We ran HSE on the (100) surface plane of YMn2B2 [I4/mmm] (5.1 Å film) and found that its magnetic moment per atom is 0.93 μ_B/atom.

We ran PET-MAD-S 1.6 (machine-learned potential) on the Vac(Mo)^{0} defect (site 5 of 8) in WMo9Ge4Si2 [P1] (32-atom cell, from the pure elements) and found that its defect formation energy is 1.50 eV.

We ran r²SCAN on a (10-10) thin film of MgSc2B6 (about 14 Å thick ({11-20} on the underlying hexagonal axes), with Y for the outermost Sc) (remark: doubtful) and found that its work function is 2.82 eV.

We ran SCAN+rVV10 on the Al(Fe) defect in YFeIrSi2 [I-4m2] (1 in 5) and found that its density of electronic states g(E) within roughly 0.4 eV on either side of the Fermi level is 0.431 states/eV per atom.

When ZrPtS3Se [P3m1] is calculated with rev-vdW-DF2 (remark: doubtful: it relaxed to a cell whose proportions differ from the given one's by over 8%), the calculated energy band gap is 0.20 eV.

We ran PET-OMat-S (machine-learned potential) on Ti2Mn3Si [P63/mmc] and found that its G_VRH is 88.78 GPa, its Young's modulus E in the Hill approximation is 230.2 GPa, its elastic constant C11 is 313.8 GPa, its elastic constant C12 is 147.4 GPa, its elastic constant C13 is 110.1 GPa and its elastic constant C33 is 333.2 GPa.

We ran GGA-PBEsol on Fe6AlGe [P-6m2] and found that its density of electronic states g(E) within roughly 0.4 eV on either side of the Fermi level is 0.851 states/eV per atom, its spin polarization ratio near the Fermi energy is -14.90 % and its largest atomic spin magnetic moment is 2.134 Bohr magnetons.

We ran HSE on V6Nb [R-3] and found that its volume is 13.8 Å³/atom.

When NaAg2Cl3 [I4/mmm] is calculated with GGA-PBEsol, the lowest zone-center optical phonon frequency (negative if imaginary) is 31.41 1/cm.

We ran r²SCAN on a sheet of GeP and found that its E_vac − E_CBM is 4.41 eV.

When the Vac(Hg)^{0} defect (site 1 of 4) in Hg7STe6 [I-4m2] (28-atom cell) is calculated with LDA, the largest atomic spin magnetic moment is 0.000 Bohr magnetons.

We ran r²SCAN on the (001) surface plane of Ti4MoC4 [I4/m] (8.6 Å film) and found that its γ_surf is 1.75 J/m2.

When the Ga(Al)^{0} defect (next to 1 As and 3 Sb) in Ga2Al2AsSb3 [P1] (32-atom cell, from the pure elements) is calculated with LDA (remark: doubtful: it includes the strain energy of another functional's geometry), the defect formation energy is 0.10 eV.

When the (001) surface plane of BiGaO3 [Pnma] (10.8 Å film) is calculated with SCAN+rVV10 (remark: doubtful: the cells may differ in a second way, such as a distortion that only some of them made, so their differences needn't come from the stated change), the E_vac − E_CBM is 2.27 eV.

We ran LDA on the (100) surface plane of Ca6ZnGa [I4/mmm] (5.2 Å film) and found that its density of electronic states g(E) within roughly 0.2 eV on either side of the Fermi level is 0.930 states/eV per atom.

When the (100) surface of BaRuP [P4/nmm] (6.0 Å film) is calculated with vdW-DF2, the work function is 3.28 eV.

We ran r2SCAN+D3(BJ) on Ca2RuAlO6 [Fm-3m] (remark: not the ground state) and found that its volume is 10.8 Å³/atom.

When the Ti(Mo)^{0} defect in Ti2MoBi [P4/mmm] (32-atom cell, from the pure elements) is calculated with r²SCAN, the defect formation energy is -0.16 eV.

We ran LDA on the Vac(Se)^{0} defect in CaAl2S2Se2 [Cccm] (56-atom cell, from the pure elements) (remark: doubtful: it includes the strain energy of another functional's geometry) and found that its defect formation energy is 3.40 eV.

When the Vac(Si)^{0} defect in LaIrCoSi2 [I-4m2] (25-atom cell, from the pure elements) is calculated with HSE (remark: doubtful: it includes the strain energy of another functional's geometry), the defect formation energy is 3.94 eV.

We ran GGA-PBEsol on the Vac(Ag)^{0} defect (next to 7 Ag and 5 Al) in Ag4Al3 [Immm] (35-atom cell) and found that its density of electronic states g(E) within roughly 0.4 eV on either side of the Fermi level is 0.289 states/eV per atom.

We ran r²SCAN on K2BaCuN6O12 [Fmmm] and found that its cell length a is 10.62 Å, its b-axis length is 10.67 Å and its lattice parameter c is 11.19 Å. When K2BaCuN6O12 (Fmmm) is measured, a = 10.685, b = 10.728, c = 11.219 Å (diffraction, on the paper's own axes).

When Cd substituting for Ge in α-quartz GeO2 [P3121] (1 in 9) is calculated with r²SCAN, the lattice parameter c is 5.634 Å, the average of the 4 shortest interatomic distances from the doping site is 2.123 Å and the atomic volume change ΔΩ/Ω0 is 3.920 %.

When the Ga(Al) defect in TiRuRhAl [F-43m] (1 in 8) is calculated with GGA-PBEsol, the density of electronic states g(E) within roughly 0.4 eV on either side of the Fermi level is 0.150 states/eV per atom.

We ran HSE on the As(P) defect in Pd5CdP [P4/mmm] (1 in 4) and found that its density of electronic states g(E) within roughly 0.4 eV on either side of the Fermi level is 0.258 states/eV per atom.

We ran OFR2 on Zr5GaSn3 [P63/mcm] and found that its density of electronic states g(E) within roughly 0.4 eV on either side of the Fermi level is 0.636 states/eV per atom.

We ran MS-PBEl on the Tl(Tc)^{0} defect in Tl2TcCl6 [Fm-3m] (36-atom cell, from the pure elements) (remark: doubtful: it includes the strain energy of another functional's geometry) and found that its defect formation energy is 0.44 eV.

When a (100) film of Rh5Ge3 (about 14 Å thick, with Pd for the outermost Rh) is calculated with GGA-PBEsol, the average distance from each atom to its closest neighbor is 2.447 Å, the distance between the outermost atomic planes is 12.36 Å and the distance from a substituted site to the nearest host atom in the film is 2.448 Å.

When the (110) surface plane of TiMnCoGe [F-43m] (8.1 Å film) is calculated with rev-vdW-DF2 (remark: doubtful: it includes the strain energy of another functional's geometry), the γ_surf is 2.35 J/m2.

When the Pt(Pd) defect in MnP-type PdSi (1 in 16) is calculated with r²SCAN, the energy of substitution is -0.42 eV.

We ran r²SCAN on Y5SiSe5 [C2/m] and found that its cell length a is 12.97 Å, its b-axis length is 5.764 Å, its lattice parameter c is 8.159 Å, its mass per unit volume is 4.977 g/cm³, its average distance from each atom to its closest neighbor is 2.852 Å and its angle between the a and c axes of the conventional cell is 108.4 deg.

We ran r²SCAN on Ti4Al7Ge [C2] (middle pair) and found that its cell length a is 5.567 Å, its b-axis length is 24.23 Å, its lattice parameter c is 5.567 Å and its shortest Ge···Ge pair distance d_min is 3.869 Å.